[BLYP] LiMgP (space group P4/nmm): theoretical band gap = 1.82 eV; vs measured: LiMgP (cubic MgAgAs type (C1b, half-Heusler), F-43m): band gap 2.3 eV (powder, 300 K, UV-Vis diffuse reflectance)
[HSEsol] cubic InN, -2% biaxial strain in the (001) plane: theoretical band gap = 0.47 eV; vs measured: unstrained InN (zincblende, F-43m): band gap 0.61 eV (direct)
[HSE03] YInGaN3 (space group C2/m, no. 12): theoretical band gap = 1.49 eV
[PBE] dyscrasite (Ag3Sb) (space group Pmm2, no. 25), +0.5% biaxial strain in the (001) plane: theoretical band gap = 0.00 eV; vs measured: unstrained Ag3Sb (phase not stated): band gap 0 eV (metallic, no gap)
[GW (G₀W₀@PBE)] Al3P2As (space group Imm2), +2.4% biaxial strain in the (001) plane: theoretical band gap = 1.94 eV
[PBE+D3(BJ)] GeAsSbSe4 (space group R3m, no. 160): theoretical band gap = 0.00 eV
[GW (G₀W₀@PBE)] AlN: theoretical band gap = 5.58 eV; vs measured: band gap 6.28 eV (hexagonal, 0 K)
[revPBE+D3(BJ)] Cs2LuAgI6 (space group Fm-3m, no. 225), +2.25% shear strain between [110] and [001]: theoretical band gap = 2.17 eV
[PBE] MnFeCoNi (space group P2/m, no. 10), -0.75% biaxial strain in the (001) plane: theoretical band gap = 0.00 eV
[HSE06@PBE] CdInGaSe4 (space group I-4, no. 82), -3% biaxial strain in the (110) plane: theoretical band gap = 1.83 eV
[rSCAN] ZrZn2Ga (space group P4/mmm): theoretical band gap = 0.00 eV
[HSE06@PBE] CaSrSn2O6 (space group P4/mmm, no. 123), at 1.5 GPa: theoretical band gap = 3.51 eV